formula	space group	system	measured	functional	remark	calculated Eg [eV]
HgS	P3221	on the lattice of HgSe	unstrained HgS (phase not stated): band gap = 2.0 eV (pigment vermilion)	GGA-PBEsol	-	1.89
TiRh₂CuAl₈	No. 65	-1.5% uniaxial strain along [001]	-	GGA-PBE	-	0.00
TiW₄	No. 166	-	-	GGA-PBE	-	0.00
PdNi₃	No. 166	-	-	GGA-PBEsol	-	0.00
InAlSeTe	P3m1	-0.8% biaxial strain in the (0001) plane	-	HSE06@PBE	-	1.02
ZrSiO₄	No. 65	-	ZrSiO4 (phase not stated): band gap = 6.5 eV (approximate)	PBEsol+U	-	1.38
CaZrPd₄Bi₂	No. 166	at 8 GPa	-	GGA-PBE	-	0.00
YGaAl₄N₆	No. 8	-	-	DFT-LDA	-	2.77
SnC₂Si₉	No. 143	-	-	WC	-	0.57
NaPSeTe	No. 156	-	-	AM05	doubtful: the gap is so narrow that the bands may be crossed or inverted	0.14
TiSiO₄	No. 65	-	-	revPBE	-	1.04
HfZrO4	Pmmn	+1.6% biaxial strain in the (001) plane	-	GGA-PBE	-	3.89
rhombohedral ScCuO₂	-	at 4.5 GPa	ScCuO2 (3-layer polytype, R-3m) at ambient pressure: optical gap = 3.88 eV (powder, UV-vis absorption spectra)	r2SCAN meta-GGA	-	2.49
Sr₂ZrTiO₆	No. 123	on the lattice of Ca2ZrTiO6	-	GGA-PBE	-	1.95
CdZn₃S₄	No. 156	+0.8% uniaxial strain along [0001]	Cd0.25Zn0.75S (alloy, P63mc): band gap = 3.2 eV (film, optical absorption)	PBEsol0	-	3.13
Al₂PSb	No. 160	at 8 GPa	-	GGA-PBEsol	doubtful: the gap is so narrow that the bands may be crossed or inverted	0.08
Mn₂AsCl	No. 187	-	-	r2SCAN+rVV10	-	1.07
MgCdTe₂	No. 122	-	-	GGA-PBEsol	-	1.50
Ta3Ag	Pm-3n	-	-	GGA-PBEsol	-	0.00
HfSi₅N₈	No. 166	-	-	HSE06@PBE	-	3.27
ZrPtSi	No. 216	-	-	rVV10	-	1.30
BaSi2	R-3m	on the lattice of CaSi2	unstrained BaSi2 (orthorhombic BaSi2 type, Pnma): band gap = 1.3 eV (300 K, indirect)	GGA-PBEsol	-	0.00
SnGeSe₂	No. 31	+0.8% biaxial strain in the (010) plane	-	WC	-	0.45
Lu₃NiGa₅	No. 189	+1% uniaxial strain along [0001], other dimensions held	-	GGA-PBEsol	-	0.00
CdAl₄O₇	No. 15	+1.2% uniaxial strain along [100]	-	PBE0@PBE	-	5.61
SnSi₄C₅	No. 156	at 6 GPa	-	GW (G₀W₀@PBE)	-	1.24
Bi4O4TeSe	Cmmm	-	-	HSE06@PBE	-	0.71
t-HfO₂	-	-	HfO2 (amorphous): band gap = 5.7 eV (electron energy loss spectroscopy)	GW (G₀W₀@PBE)	-	6.30
GeSi₇	No. 6	on the lattice of SnSi7	-	AM05	-	0.37
SiC	P-6m2	-	SiC (α (hexagonal), P63mc): band gap = 3.1 eV	optB86b-vdW	-	0.00
AlPO₄	No. 121	-	AlPO4 (phase not stated): optical gap = 8.1 eV	r2SCAN+D3(BJ)	-	5.68
Si5C4Ge	P3m1	at 8 GPa	-	GFN1-xTB (tight binding)	-	0.00